Calculated properties

Task: estimate the DFT-r2SCAN result for In5GaP4Sb2 (space group Cm) (-1.6% biaxial strain in the (001) plane) (remark: doubtful: the gap is so narrow that the bands may be crossed or inverted).
Answer: calculated minimum direct energy gap 0.143 eV

Q: What does DFT-r2SCAN give for CaMnF6 (space group R-3, No. 148) (remark: doubtful: two programs disagree under PBEsol)?
A: The Hill-averaged Poisson ratio is 0.149.

Q: What does DFT-r2SCAN give for ZnN6 (space group C2, No. 5) (at 4 GPa)?
A: The atomic volume is 11.8 Å3/atom.

Task: estimate the DFT-PBEsol result for PtCu3 (space group Pmm2, No. 25) (-3% uniaxial strain along [010]).
Answer: length of lattice vector a 2.802 Å, lattice constant b 4.086 Å, unit-cell parameter c 4.330 Å, crystal density 12.92 g/cc, mean nearest-neighbour distance 2.536 Å and d_min(Cu–first shell) 2.532 Å

Task: estimate the DFT-HSE06 result for BeCaO2 (space group I-42d).
Answer: calculated minimum direct energy gap 6.701 eV

Q: What does rev-vdW-DF2 give for hafnium triselenide (space group Cmcm, No. 63)?
A: The atomic volume is 23.7 Å3/atom.

Q: What does GFN1-xTB (tight binding) give for InB4N5 (space group I-4, No. 82)?
A: The average electron effective mass is 0.69 m0.

Q: What does DFT (LDA) give for Bi2SbSe4 (space group Imma) (remark: without LO-TO splitting)?
A: The highest phonon wavenumber at q = 0 (without LO–TO splitting) is 170 1/cm.

Task: estimate the DFT-HSE06 result for WMoSi3C5 (space group R3m, No. 160) (remark: doubtful: it includes the strain energy of another functional's geometry).
Answer: E_f 0.24 eV per atom

Task: estimate the PET-OMat-S (machine-learned potential) result for W3CoNi4 (space group P4/mmm, No. 123).
Answer: C44 141.5 GPa, Hill-averaged Poisson ratio 0.340, longitudinal sound velocity vl (polycrystalline) 4.913 km/s, polycrystalline shear wave velocity 2.418 km/s and Debye temperature from elastic constants 345.4 K

Q: What does r2SCAN+rVV10 give for ZrNb3Se8 (space group R-3m, No. 166) (+2.4% biaxial strain in the (0001) plane)?
A: The length of lattice vector a is 7.290 Å, the unit-cell parameter c is 19.05 Å, the crystal density is 5.692 g/cc, the mean nearest-neighbour distance is 2.632 Å, the d_min(Se–first shell) is 2.626 Å and the distance from Se to its farthest first-shell neighbor is 2.683 Å.

Q: What does PET-OMat-S+D3(BJ) (machine-learned potential) give for C20H10N2 (space group P-1)?
A: The lowest Γ-point phonon frequency excluding acoustic modes (imaginary reported as negative) is 53.09 1/cm.

Q: What does DD-r2SCANH give for Cs2KMoBr6 (space group Fm-3m, No. 225)?
A: The calculated bandgap energy is 5.12 eV.

Q: What does DFT-r2SCAN give for Au4In3Sb3 (space group P3m1)?
A: The E_f is -0.13 eV per atom.

Task: estimate the PET-OMat-S (machine-learned potential) result for C14 Laves phase TaCo2.
Answer: atomic volume 12.6 Å3/atom
When TaCo2 (Fd-3m) is measured, the volume is 12.59 Å³/atom (diffraction).

Q: What does DFT-PBEsol give for pseudowollastonite-type strontium metasilicate (+2.4% uniaxial strain along [010])?
A: The strain energy is 1.924 meV atom⁻¹ and the axial stress under uniaxial loading (tensile positive) is 1.890 GPa.